{"formula": "tricadmium silicate (Cd3SiO5)", "sg": "P4/nmm, No. 129", "xc": "DFT-r2SCAN", "formation enthalpy [eV atom⁻¹]": -1.89}
{"formula": "NaTl3Se4 (sodium thallium selenide)", "sg": "P4/mcc, No. 124", "xc": "r²SCAN+rVV10", "formation enthalpy [eV atom⁻¹]": -0.52}
{"formula": "beta-digallium triselenide", "sg": "Cc, No. 9", "xc": "r²SCANh", "calculated Eg^dir [eV]": 2.20, "calculated band gap including spin-orbit coupling [eV]": 2.15, "crystallographic density Dx [g/cm3]": 4.98, "energy relative to competing phases [meV per atom]": -22, "experiment": "band gap 1.98 eV (β, 300 K, electrical), band gap 2.04 eV (β, 77 K, indirect, electroabsorption)"}
{"formula": "Zn2BeO3", "sg": "Imm2", "xc": "DFT-r2SCAN", "clamped-ion permittivity ε∞ computed with the r2SCAN functional": 3.76}
{"formula": "Cu4Ag", "sg": "I4/m", "case": "(310) surface", "xc": "DFT-r2SCAN", "work function Φ [eV]": 4.43}
{"formula": "Na2ReO3 (sodium rhenium oxide)", "sg": "C2/m, No. 12", "xc": "DFT-r2SCAN", "max. atomic moment [Bohr magnetons]": 1.44, "saturation magnetic polarisation Js [T]": 0.00, "energy advantage of parallel spin alignment over the best alternative arrangement [meV per magnetic atom]": -73}
{"formula": "Ba5Ga4Se10 (barium gallium selenide)", "sg": "Cmme, No. 67", "xc": "DFT-r2SCAN", "mean atomic volume [A^3/atom]": 29.0}
{"formula": "Sn2Te5", "sg": "C2/m", "case": "interstitial O", "xc": "r²SCAN+rVV10, against HSE06's band edges", "acceptor level above the VBM [eV]": 0.09, "min(ET − EV, EC − ET) for the deepest defect level [eV]": 0.09}
{"formula": "Ba3AlO (barium aluminum oxide)", "sg": "Pm-3m, No. 221", "xc": "DFT-r2SCAN", "bulk elastic modulus [GPa]": 35}
{"formula": "MgZn2Te3", "sg": "Cc", "case": "Ti on Zn's site", "xc": "the study of a defect in HSE06 (with r²SCAN+rVV10's lattice and size correction)", "HSE06 donor charge transition level below the conduction band minimum [eV]": 1.71, "HSE06-calculated depth ΔE of the deepest defect level from the closer of Ec and Ev [eV]": 0.87}
{"formula": "BiSe2", "sg": "C2/m", "case": "(311) surface", "xc": "r²SCAN+D4", "specific surface energy [J m⁻²]": 0.39}
{"formula": "SbSe2", "sg": "R-3m, No. 166", "xc": "r²SCAN+D4", "formation enthalpy [eV atom⁻¹]": -0.19}
{"formula": "Ba15SrZr12Ti4O48", "sg": "Cm", "xc": "r²SCANh", "total magnetic moment per atom [Bohr magnetons per atom]": 0.00}
{"formula": "WRu2 intermetallic", "sg": "I4_1/amd, No. 141", "xc": "DFT-r2SCAN", "rigidity modulus [GPa]": 133, "E [GPa]": 351}
{"formula": "La2W2O9", "sg": "P-1", "case": "(100) surface", "xc": "HSE06, as a correction to r²SCAN+rVV10", "remark": "about 0.8 eV more on a face of like energy", "HSE06 ionisation potential (IP) [eV]": 7.38, "EA (HSE06) [eV]": 2.90}
{"formula": "Sc3Sb2S", "sg": "P-3m1", "xc": "DFT-r2SCAN", "formation enthalpy [eV atom⁻¹]": -1.40}
{"formula": "Hg7Cd4PdTe8S4", "sg": "P1, No. 1", "xc": "r²SCAN+rVV10", "bulk elastic modulus [GPa]": 47}
{"formula": "ScNi4Au intermetallic", "sg": "F-43m, No. 216", "case": "(100) surface plane", "xc": "DFT-r2SCAN", "specific surface energy [J m⁻²]": 2.11}
{"formula": "EuGe2-type calcium disilicide", "xc": "r²SCAN+rVV10", "crystallographic density Dx [g/cm3]": 2.51, "energy relative to competing phases [meV per atom]": 17, "cohesive energy [eV atom⁻¹]": 4.38, "DOS at the Fermi level [per eV per atom]": 0.16, "experiment": "CaSi2 (R-3m): density 2.5 g/cm³ (298 K)"}
{"formula": "soluble anhydrite (calcium sulphate)", "sg": "P6_222, No. 180", "xc": "DFT-r2SCAN", "mean atomic volume [A^3/atom]": 14.8, "experiment": "volume 14.72 Å³/atom (diffraction)"}
{"formula": "ruthenium sesquisilicide (Ru2Si3)", "sg": "Pbcn, No. 60", "case": "F in an interstitial position (F_i)", "xc": "DFT-r2SCAN", "F binding energy (one added atom) [eV]": -0.21, "volume change on inserting one F atom [Å^3]": 10.3, "change in total magnetization of the cell upon insertion of one F atom [Bohr magnetons]": 1}
{"formula": "Ag16MgBe7Ge8S32", "sg": "I-4, No. 82", "xc": "r²SCANh", "mean atomic volume [A^3/atom]": 20.0}
{"formula": "Cr3Si-type Ti3Pt", "xc": "DFT-r2SCAN", "crystallographic density Dx [g/cm3]": 8.82, "energy relative to competing phases [meV per atom]": -117, "cohesive energy [eV atom⁻¹]": 5.63, "DOS at the Fermi level [per eV per atom]": 0.71}
{"formula": "Ag16Ga7B8AsS32", "sg": "I-4, No. 82", "case": "(102) surface plane", "xc": "DFT-r2SCAN", "specific surface energy [J m⁻²]": 0.35}
{"formula": "CuAu-ordered Ga0.5Al0.5As", "case": "neutral vacancy on the Ga sublattice (V_Ga), Ga-rich", "xc": "DFT-r2SCAN", "formation energy E_f [eV]": 4.10}
{"formula": "ScHf3N4 (scandium hafnium nitride)", "sg": "Pm-3m, No. 221", "case": "temperature: 1600", "xc": "PET-MAD, by classical dynamics at 300 K", "αL(300 K) from MD with a universal MLIP [×10⁻⁶ K⁻¹]": 8.5}
{"formula": "Ti3B2 (titanium boride)", "sg": "P4/mbm, No. 127", "xc": "DFT-PBEsol", "formation enthalpy [eV atom⁻¹]": -0.62}
{"formula": "TlBrF", "sg": "Pm, No. 6", "case": "(010) surface plane", "xc": "r²SCAN+rVV10", "specific surface energy [J m⁻²]": 0.29}
{"formula": "CrRh6Ga5 intermetallic", "sg": "Cmmm, No. 65", "case": "(100) surface plane", "xc": "DFT-r2SCAN", "work function Φ [eV]": 4.81}
{"formula": "ScHf36Si17C18", "sg": "P-6m2", "xc": "DFT-r2SCAN", "total magnetic moment per atom [Bohr magnetons per atom]": 0.00}
{"formula": "YGa intermetallic", "sg": "Cmcm, No. 63", "xc": "DFT-r2SCAN", "rigidity modulus [GPa]": 49, "E [GPa]": 121}
{"formula": "CdBe2Se3 (cadmium beryllium selenide)", "sg": "Fdd2, No. 43", "case": "neutral vacancy on the Se sublattice (V_Se), Se-rich", "xc": "DFT-HSE06", "formation energy E_f [eV]": 2.98}